Simulation summary

When trigonal ordered Ge1.5Si1.5N4 (P3, No. 143) (+3% (11-20) biaxial strain) is calculated with optB88-vdW, the computed VBM–CBM gap is 3.05 eV. We ran rev-vdW-DF2 on rhombohedral Ba1 F4 Zn1 (R-3m, No. 166) and found that its computed VBM–CBM gap is 3.75 eV. As measured, unstrained PbS (Fm-3m) has a band gap of 0.4 eV (298 K). We ran GW (G0W0 from PBE) on galena (PbS) (+0.5% (001) biaxial strain) and found that its computed VBM–CBM gap is 0.85 eV. We ran HSE03 on Ga3B2P5 (R3m) and found that its computed VBM–CBM gap is 1.25 eV. We ran MS2 on monoclinic Bi2 Se3 Te3 Y2 (Cm, No. 8) (-3% (100) biaxial strain) and found that its computed VBM–CBM gap is 1.14 eV. In the lab, unstrained SiC (24-layer polytype, R3m) shows a band gap of 2.73 eV (optical). When 24R-SiC (R3m, No. 160) (uniaxially strained by +2.4% along [1-100]) is calculated with GGA-PBE, the computed VBM–CBM gap is 1.56 eV. We ran LAK on HfZr2Ti2N5 (R3m) (+1.5% biaxial strain in the (0001) plane, other dimensions held) and found that its computed VBM–CBM gap is 0.00 eV. We ran GGA-PBEsol on tetragonal Cu1 Fe1 H6 K2 (P4/mmm, No. 123) and found that its computed VBM–CBM gap is 0.00 eV.